hexagonal Pd<sub>3</sub>Ge<sub>2</sub> (P-6m2) (on the lattice of Ni3Ge2) was studied in LDA, where its density of states within about 0.2 eV of the Fermi energy equals 0.323 states/eV per atom. Within PBE, monoclinic LaZrFe<sub>4</sub>Si<sub>4</sub> (C2/m) is found to have a density of states within about 0.2 eV of the Fermi energy of 0.786 states/eV per atom. Heusler Ni<sub>2</sub>MnIn (-2.4% biaxial strain in the (001) plane, other dimensions held) was studied in PBEsol, where its density of states within about 0.2 eV of the Fermi energy equals 0.674 states/eV per atom, its Fermi velocity averaged over the Fermi surface equals 4.533 10⁵ m/s, its electron spin polarization in an energy window around E<sub>F</sub> equals -33.65 % and its maximum atom-resolved spin moment equals 3.446 μB. When unstrained Ni2MnIn (Fm-3m) is measured, the ordered moment is 3.7 μB (for Mn, 15 K, XMCD). tetragonal In<sub>2</sub>PSb (P4/mmm) was studied in PBEsol, where its density of states within about 0.2 eV of the Fermi energy equals 0.571 states/eV per atom and its Fermi velocity averaged over the Fermi surface equals 7.545 10⁵ m/s. tetragonal Ba<sub>2</sub>BiNbO<sub>6</sub> (P4/mmm) (at 7.5 GPa) was studied in PBEsol, where its density of states within about 0.2 eV of the Fermi energy equals 0.140 states/eV per atom. orthorhombic Ta<sub>2</sub>Ru<sub>3</sub>Co<sub>3</sub> (Pmmm) was studied in LDA, where its density of states within about 0.2 eV of the Fermi energy equals 1.086 states/eV per atom. Within rev-vdW-DF2, trigonal AlBNP (P3m1) (on the lattice of GaBNP) is found to have a density of states within about 0.2 eV of the Fermi energy of 0.137 states/eV per atom. cubic V<sub>2</sub>Ni (Fm-3m) (at 12 GPa) was studied in r2SCAN, where its density of states within about 0.2 eV of the Fermi energy equals 1.661 states/eV per atom and its Fermi velocity averaged over the Fermi surface equals 2.564 10⁵ m/s. Within revPBE, cubic Ag (Fm-3m) is found to have a density of states within about 0.2 eV of the Fermi energy of 0.277 states/eV per atom, a Fermi velocity averaged over the Fermi surface of 14.08 10⁵ m/s, a polycrystalline shear modulus in the Voigt-Reuss-Hill approximation of 23.08 GPa, a VRH Young's modulus of 62.68 GPa, a single-crystal elastic constant C11 of 87.07 GPa and a single-crystal elastic constant C12 of 66.96 GPa. In the lab, it shows a shear modulus of 29 GPa (fcc), a Young's modulus of 75.8 GPa (fcc), a C11 of 122 GPa (fcc) and a C12 of 93.67 GPa (300 K, adiabatic). Within PBEsol, cubic Li<sub>2</sub>MgSn (Fm-3m) (on the lattice of Li2MgPb) is found to have a density of states within about 0.2 eV of the Fermi energy of 0.246 states/eV per atom and a Fermi velocity averaged over the Fermi surface of 7.953 10⁵ m/s. Within PBEsol, tetragonal SbSe<sub>3</sub> (P4/mmm) (+3.6% shear strain between [001] and [100]) is found to have a density of states within about 0.2 eV of the Fermi energy of 0.560 states/eV per atom, a total energy per atom referenced to zero strain of 0.931 meV per atom and a shearing stress (τ) of 0.356 GPa. CaFe2HfO6 (R32) was studied in PBE, where its density of states within about 0.2 eV of the Fermi energy equals 0.459 states/eV per atom, its electron spin polarization in an energy window around E<sub>F</sub> equals -75.90 % and its maximum atom-resolved spin moment equals 2.587 μB. Within r2SCAN, Ni (Im-3m) is found to have a density of states within about 0.2 eV of the Fermi energy of 1.102 states/eV per atom, a Fermi velocity averaged over the Fermi surface of 3.888 10⁵ m/s, an electron spin polarization in an energy window around E<sub>F</sub> of -71.67 % and a maximum atom-resolved spin moment of 0.623 μB. In experiments on Ni (Fm-3m), the ordered moment is 0.62 μB (for Ni, neutron scattering). hexagonal Ti<sub>2</sub>InC (P6<sub>3</sub>/mmc) (+2.25% uniaxial strain along [11-20]) was studied in WC, where its density of states within about 0.2 eV of the Fermi energy equals 0.314 states/eV per atom. Within LAK, tetragonal PbSnNb<sub>2</sub>O<sub>6</sub> (P4/mmm) (+1.6% biaxial strain in the (100) plane) is found to have a density of states within about 0.2 eV of the Fermi energy of 0.425 states/eV per atom. trigonal Ti<sub>2</sub>Co<sub>2</sub>NiSi<sub>4</sub> (P3m1) was studied in PBEsol, where its density of states within about 0.2 eV of the Fermi energy equals 0.528 states/eV per atom.